Calculated properties

1. Zn5Se4Te [I-4m2], (100) surface, 6.1 Å film: HSEsol theoretical smallest direct gap 2.529 eV
2. BeNi [R-3m]: GGA-PBE lattice constant a 3.693 Å, lattice constant c 4.521 Å, density 6.316 g/cm³, mean distance to the nearest neighbour 2.260 Å, mean distance from Be to its 8 nearest neighbours 2.261 Å; vs measured: BeNi (B2, Pm-3m): density 6.25 g/cm³
3. TiMoSi4 [F222]: r2SCAN+rVV10 density of states within about 0.4 eV of the Fermi level 0.325 states/eV per atom
4. HfWO₄ [Cmmm], (010) slab, 7.0 Å slab: GGA-PBE mean distance to the nearest neighbour 1.980 Å, distance between the film's outermost nuclei 6.324 Å, shortest distance between two atoms 1.908 Å
5. C11b NbSi₂: DFT-LDA density of states within about 0.4 eV of the Fermi level 0.347 states/eV per atom
6. beta-InSe [P63/mmc]: DFT-LDA theoretical band gap 0.28 eV; vs measured: band gap 1.34 eV (12 K, photoluminescence)
7. GeSi₃ [C2/m]: SCAN theoretical widest gap near the Fermi level 0.766 eV, theoretical gap between filled and empty levels 0.766 eV
8. LiAg2Ga [Fm-3m], neutral Li-on-Ga antisite, 32-atom cell: GGA-PBEsol density of states within about 0.4 eV of the Fermi level 0.267 states/eV per atom
9. Bi2Sb4Te5Se4, sheet: GGA-PBE (remark: doubtful) ionization energy 5.27 eV
10. HfTiO₄ [I4₁/a]: PBE0 theoretical band gap 5.67 eV; vs measured: HfTiO4 (orthorhombic, Pbcn): optical gap 3.42 eV (nanostructure, nanocrystalline sputtered film, allowed indirect transition, optical transmission)
11. ZnSiO₃ [C2/m]: DFT-LDA mean electron mass 0.33 m_e
12. Zr₂HfGeO₈ [I-4]: GGA-PBEsol lattice constant a 4.988 Å, lattice constant c 10.41 Å
13. Zr₂AlN MAX phase: r²SCAN density of states within about 0.4 eV of the Fermi level 0.368 states/eV per atom
14. InCu₃O₂ [R-3m], (0001) slab, 13.1 Å slab: GGA-PBE electron affinity 3.97 eV
15. β-NiH, (001) slab, 5.6 Å slab: GGA-PBE surface energy 1.26 J/m2
16. GaB₂N₃ [Imm2]: rSCAN theoretical widest gap near the Fermi level 3.426 eV, theoretical gap between filled and empty levels 3.426 eV
17. CaCl2 [R-3m], sheet, 1 layer: rev-vdW-DF2 electron affinity 2.61 eV
18. NaCl-type CaTe, (001) slab, 9.4 Å slab: PBEsol+D3(BJ) (remark: doubtful: it includes the strain energy of another functional's geometry) surface energy 0.62 J/m2
19. SnSi₃C₄ [P3m1], (11-20) slab, 4.8 Å slab: GGA-PBE (remark: doubtful: it includes the strain energy of another functional's geometry) surface energy 2.28 J/m2
20. LiAgTa2Te6 [C2/m]: PET-OMAD-S (machine-learned potential) shear modulus (Hill average) 25.22 GPa, Young's modulus (Hill average) 65.28 GPa
21. RuB2 [Pmmn], (100) surface, 5.7 Å film: r²SCAN work function 5.07 eV
22. NbW [Cmmm], (010) slab, 6.8 Å slab: r2SCAN+SOC work function 4.74 eV
23. Zr₂TiGeO₈ [Pmmm]: GGA-PBE lattice constant a 3.112 Å, lattice constant b 6.656 Å, lattice constant c 6.768 Å
24. HfNb₃C₄ [R-3m], chromium at the niobium position (Cr_Nb) (site 2 of 2), 1 out of 12: PET-OMat-S (machine-learned potential) substitution energy 1.86 eV